Calculated properties

Formula  Symmetry  System  Method  Remark  Result  measured
cubic Sc4CN3  Pm-3m  -  r²SCAN+D3(BJ)  -  incompressibility 203 GPa  -
ZrMoN2  P-6m2  (11-20) surface, 6.0 Å film  DFT-LDA  doubtful: it includes the strain energy of another functional's geometry  specific surface energy 2.23 J/m^2  -
HfZrS2Se2  P2/m  sheet, 2 layers  DFT-LDA  -  E_vac − E_VBM 5.95 eV  -
tetragonal ordered Ga0.5Al0.5N(110)  P4/mmm  14.5 Å film  PBE0@PBE  -  electron affinity (EA) 2.82 eV  -
hexagonal CoCu(10-10)  P63/mmc  8.5 Å film  PET-OMat-S (machine-learned potential)  -  specific surface energy 1.80 J/m^2  -
orthorhombic NbMo(100)  Cmmm  12.8 Å film  DFT (PBEsol)  -  density of states N(E) averaged over approximately EF ± 0.2 eV 0.958 states/eV per atom  -
orthorhombic PtPdSi2(010)  Pmn21  11.1 Å film  DFT (PBEsol)  -  mean NN distance 2.408 Å; slab thickness between the outermost nuclei 10.02 Å; shortest interatomic distance 2.374 Å  -
monoclinic ordered AlAs0.25Sb0.75(010)  Cm  10.7 Å film  DFT (PBEsol)  -  specific surface energy 0.64 J/m^2  -
LaSi2NbO8  I-4m2  -  r2SCAN meta-GGA  -  ΔHf -3.02 eV per atom  -
CePtSi2  Cmcm  (001) surface, 8.5 Å film  DFT (PBE)  -  theoretical energy band gap 0.00 eV  bulk CePtSi2 (Cmcm): band gap 0 eV (a metal, no gap)
orthorhombic HfSn3Si2Ge2O16  Pmm2  -  vdW-DF-cx  doubtful: it includes the strain energy of another functional's geometry  ΔHf -2.18 eV per atom  -
trigonal MgCdZn2S4  P3m1  neutral vacant sulfur site (Va_S) (next to 1 Cd and 3 Zn), 32-atom cell  HSE06@PBE  -  theoretical maximum gap around the Fermi energy 2.164 eV; theoretical HOMO-LUMO gap 2.164 eV  -
B2 CoGa(110)  Pm-3m  6.1 Å film  MS2  doubtful: it includes the strain energy of another functional's geometry  specific surface energy 1.93 J/m^2  -
monoclinic copper germanium sulphide(010)  Cc  11.3 Å film  DFT (PBE)  -  theoretical smallest valence-to-conduction band gap at the same k-point 0.367 eV  bulk Cu2GeS3 (Cc): band gap 1.59 eV (exciton photoluminescence)
Cd3HgTe4  Cm  -  DFT (PBEsol)  -  average volume per atom 34.5 Å³ per atom  -
cubic In4CN3  Pm-3m  -  PET-OMat-S (machine-learned potential)  -  average volume per atom 13.3 Å³ per atom  -